DFT results

| formula | symmetry | system | method | remark | result | lab value |
|---|---|---|---|---|---|---|
| HfGeO4 | Cmmm | - | PBE | - | electron effective mass m* 0.32 m_0 | - |
| AlBN<sub>2</sub> | Pmc2<sub>1</sub>, No. 26 | uniaxial [100] strain of +3% | PBE | doubtful | electron effective mass m* 0.50 m_0 | - |
| Sr<sub>2</sub>Hf<sub>2</sub>Pb<sub>2</sub>Bi intermetallic | Cc, No. 9 | - | PBE | - | formation energy -0.2 eV/atom | - |
| Ge<sub>3</sub>Si<sub>5</sub> | Cm, No. 8 | uniaxial [100] strain of +0.75% | GFN1-xTB (tight binding) | - | harmonic mean of the directional hole effective masses 0.194 m_0; strain energy 0.495 meV per atom; stress along the uniaxial loading direction (positive for tension) 0.930 GPa | - |
| SnSiO<sub>4</sub> | I4<sub>1</sub>md, No. 109 | cell parameters taken from SnGeO<sub>4</sub> | PBE | without LO-TO splitting | top zone-centre optical mode 736 cm⁻¹ | - |
| ZrO2 | P42/nmc | - | LDA | - | V/N 11 Å^3/atom | volume 11.16 Å³/atom (diffraction) |
| Ga6P2As3Sb | Cm | - | r2SCAN+D3(BJ) | doubtful: it includes the strain energy of another functional's geometry | formation energy -0.4 eV/atom | - |
| alpha-quartz GeO<sub>2</sub> | - | - | GLLB-SC | doubtful | harmonic mean of the directional hole effective masses 4.505 m_0 | - |
| MgSe (magnesium selenide) | R3m, No. 160 | - | PET-OMat-S (machine-learned potential) | - | formation energy -1.3 eV/atom | MgSe (phase not stated): formation enthalpy -65.2 kcal/mol (298 K) |
| Ti<sub>2</sub>Ni<sub>2</sub>GeSi<sub>3</sub> | Pm, No. 6 | uniaxial [100] strain of -2% | MACE-MPA-0 (machine-learned potential) | - | V/N 14 Å^3/atom | - |
| GeSb<sub>2</sub>Se<sub>2</sub>Te<sub>2</sub> | R-3m, No. 166 | - | rVV10 | - | formation energy -0.1 eV/atom | - |
| Sr<sub>2</sub>HfTiO<sub>6</sub> (strontium hafnium titanium oxide) | P4/mmm, No. 123 | - | PBE | doubtful: it includes the strain energy of another functional's geometry | formation energy -3.3 eV/atom | - |
| MgLiSn intermetallic | F-43m, No. 216 | - | PBEsol | - | elastic constant C<sub>44</sub> 15.45 GPa; ν<sub>H</sub> 0.330; polycrystalline P-wave velocity 3.787 km s⁻¹; transverse elastic wave velocity in the polycrystal 1.906 km s⁻¹; θ<sub>D</sub> from elastic constants 229.2 K | - |
| CaCdAsI | Pmm2 | on the lattice of CaMgAsI | HSE06@PBE | - | calculated direct band gap 1.957 eV | - |
| SiGe<sub>3</sub>O<sub>8</sub> | Pmmm, No. 47 | - | HSE06@PBE | - | calculated band gap E<sub>g</sub> 3.9 eV | - |
| MoSeTe | Imm2 | Imm2 order with 65% unlike pairs | rev-vdW-DF2 | - | harmonic mean of the directional hole effective masses 1.424 m_0; energy relative to the ordered C2/m structure -1.165 meV per atom | - |
| WMo<sub>3</sub>S<sub>8</sub> (tungsten molybdenum sulfide) | Cm, No. 8 | uniaxial [001] strain of +1.5% | r2SCAN+D3(BJ)-ATM | - | strain energy 2.685 meV per atom; stress along the uniaxial loading direction (positive for tension) 3.140 GPa | - |
| Ga<sub>5</sub>Al<sub>3</sub>Se<sub>8</sub> (gallium aluminum selenide) | P3m1, No. 156 | - | PET-OMAD-S+D3(BJ) (machine-learned potential) | without LO-TO splitting | top zone-centre optical mode 416 cm⁻¹ | - |
| Zr<sub>3</sub>Ru<sub>2</sub>FeAs<sub>3</sub> (zirconium ruthenium iron arsenide) | Ima2, No. 46 | - | PBE | - | largest local magnetic moment (spin contribution) 1.950 μB | - |
| CdAs<sub>2</sub>O<sub>6</sub> | P-31m, No. 162 | biaxial ε<sub>∥</sub> = +2%, (0001) plane | PBEsol | - | unit-cell edge length a 4.978 Å; unit-cell edge length c 4.805 Å; volumetric mass density 5.770 g/cc; average nearest-neighbor distance 1.920 Å; d<sub>min</sub>(As–first shell) 1.869 Å; longest As–X distance (X = first-shell neighbor) 1.869 Å | unstrained CdAs2O6 (P-31m): a = 4.827, c = 4.866 Å (293 K, diffraction) |
| ZrTi3O8 | C222 | +1.5% uniaxial strain along [001] | PBEsol | doubtful | harmonic mean of the directional hole effective masses 2.367 m_0 | - |
| WReO6 | P4/mmm | - | PBE | - | density of states N(E) averaged over approximately E<sub>F</sub> ± 0.2 eV 0.172 states/eV per atom | - |
| MgHfSi<sub>2</sub>O<sub>7</sub> | C2, No. 5 | - | PBE | - | electron effective mass m* 0.62 m_0 | - |
| monoclinic LiBO<sub>2</sub> | - | biaxial ε<sub>∥</sub> = -0.5%, (001) plane | PBEsol | - | electron effective mass m* 0.62 m_0 | - |
| In2AlAs3 | P3m1 | - | PBE | - | formation energy -0.3 eV/atom | - |
| beta-Ge3N4 | P63/m | +1% biaxial strain in the (0001) plane | PBE | doubtful | strain energy 2.738 meV per atom | - |
| anatase (TiO<sub>2</sub>) | - | biaxial ε<sub>∥</sub> = -0.5%, (110) plane | Buckingham (force field) | - | V/N 11 Å^3/atom | unstrained TiO2 (I41/amd): volume 11.17 Å³/atom (diffraction) |
| FeCoNi intermetallic | I4mm, No. 107 | - | PET-OMat-S (machine-learned potential) | - | elastic constant C<sub>11</sub> 178.8 GPa; elastic constant C<sub>12</sub> 213.8 GPa; elastic constant C<sub>13</sub> 155.9 GPa; elastic constant C<sub>33</sub> 201.8 GPa; elastic constant C<sub>44</sub> 108.8 GPa | - |
| HfTaO4 | P21/c | - | SevenNet-0 (machine-learned potential) | without LO-TO splitting | top zone-centre optical mode 561 cm⁻¹ | - |
| ZrTe<sub>2</sub> (zirconium telluride) | P-3m1, No. 164 | - | PBE+D3(BJ) | - | V/N 28 Å^3/atom | - |
| TiCo<sub>2</sub>Ta intermetallic | P4/mmm, No. 123 | - | MACE-MPA-0 (machine-learned potential) | not the ground state | bulk elastic modulus 190 GPa | - |
| Ga4TeSeS2 | P3m1 | -3% biaxial strain in the (0001) plane, other dimensions held | PBE+D3(BJ) | - | softest optical mode frequency at q = 0 (negative if unstable) 23.92 cm⁻¹ | - |